Calculated properties

Calculations on ZrVAl2 [P4/mmm] with LDA yield an atomic volume of 15.8 A^3/atom. With r2SCAN, we obtain for Ga2Al3N5 [I4/mmm] (under an applied pressure of 2 GPa) an atomic volume of 8.7 A^3/atom. Experiment gives LaCuO2 (R-3m) a volume of 18.10 Å³/atom (diffraction). Calculations on LaCuO2 [P63/mmc] with HSE06 yield an atomic volume of 18.1 A^3/atom. Calculations on Ca3Sn2PbSe6 [C2/m] with rev-vdW-DF2 yield an atomic volume of 27.7 A^3/atom. Calculations on Na2PbSnCl6 [R3] with PBEsol+D3 yield an atomic volume of 26.9 A^3/atom. In experiments on SrSnO3 (Pnma), the volume is 13.07 Å³/atom (diffraction). Calculations on SrSnO3 [R-3] with HSE06 yield an atomic volume of 14.7 A^3/atom. Calculations on Zr3C2 [P-3m1] with rev-vdW-DF2 yield an atomic volume of 15.5 A^3/atom. Calculations on Rb2Mg2PBi [P4mm] with r2SCAN+D4 yield an atomic volume of 30.9 A^3/atom. Calculations on Cs2AgBiBr6 double perovskite with BLYP yield an atomic volume of 40.8 A^3/atom. Calculations on Ir5Pt [P4/mmm] with SevenNet-0 (machine-learned potential) yield an atomic volume of 14.8 A^3/atom. Experiment gives VIr3 (Pm-3m) at ambient pressure a volume of 13.85 Å³/atom (diffraction). Calculations on Cu3Au-type VIr3 (under an applied pressure of 3 GPa) with PBEsol yield an atomic volume of 13.6 A^3/atom. With MACE-MPA-0 (machine-learned potential), we obtain for Ba2SeH2 [P-3m1] (at 2 GPa) an atomic volume of 26.2 A^3/atom. With HSE06, we obtain for TmLa2O4I [P4/mmm] an atomic volume of 19.8 A^3/atom. In the lab, BeO (P42/mnm) shows a volume of 6.97 Å³/atom (diffraction). With LDA+U, we obtain for BeO [P4_2/mnm] an atomic volume of 7.0 A^3/atom. Calculations on LaZn3 [P6_3/mmc] with PET-MAD-S 1.6 (machine-learned potential) yield an atomic volume of 20.9 A^3/atom. With r2SCAN, we obtain for LuCoPO [P4/nmm] (-0.75% equibiaxial strain in (001)) an atomic volume of 13.7 A^3/atom.